{"compound": "fluorite-type PtSn2", "space_group": "Fm-3m", "method": "DFT (r2SCAN)", "cell volume per atom [A^3/atom]": 22.7, "experiment": "volume 22.19 Å³/atom (diffraction)"}
{"compound": "Al5PAs4", "space_group": "R3m", "system": "+0.5% biaxial strain in the (0001) plane", "method": "vdW-DF-cx", "cell volume per atom [A^3/atom]": 23.1}
{"compound": "ZrPbBa2O6", "space_group": "P4/mmm", "method": "DFT (r2SCAN)", "cell volume per atom [A^3/atom]": 15.3}
{"compound": "CdHgS2", "space_group": "P-4m2", "system": "-2.25% biaxial strain in the (001) plane", "method": "DFT (PBE)", "cell volume per atom [A^3/atom]": 26.1}
{"compound": "HfPbO4", "space_group": "Cmmm", "method": "DFT (PBE)", "cell volume per atom [A^3/atom]": 13.7}
{"compound": "GeSi9C2", "space_group": "P3m1", "system": "(0001)-plane biaxial strain: +0.75%", "method": "DFT (PBE)", "cell volume per atom [A^3/atom]": 17.8}
{"compound": "WCuBa2O6", "space_group": "Fm-3m", "method": "DFT (PBEsol)", "cell volume per atom [A^3/atom]": 13.2, "experiment": "WCuBa2O6 (I4/m): volume 13.37 Å³/atom (diffraction)"}
{"compound": "YSc2N3", "space_group": "I4/mmm", "system": "-1.5% biaxial strain in the (110) plane", "method": "DFT (PBEsol)", "cell volume per atom [A^3/atom]": 12.0}
{"compound": "SnSiC2", "space_group": "R3m", "method": "BLYP", "cell volume per atom [A^3/atom]": 14.0}
{"compound": "SiO2", "space_group": "P3_221", "system": "9 GPa", "method": "DFT (PBE)", "cell volume per atom [A^3/atom]": 11.2, "experiment": "SiO2 (P3221) at ambient pressure: volume 13.03 Å³/atom (diffraction)"}
{"compound": "As2IrCoO6", "space_group": "P4mm", "method": "rev-vdW-DF2", "cell volume per atom [A^3/atom]": 11.5}
{"compound": "GaCuS2", "space_group": "P4/mmm", "method": "DFT-LDA", "cell volume per atom [A^3/atom]": 15.0, "experiment": "GaCuS2 (I-42d): volume 18.72 Å³/atom (diffraction)"}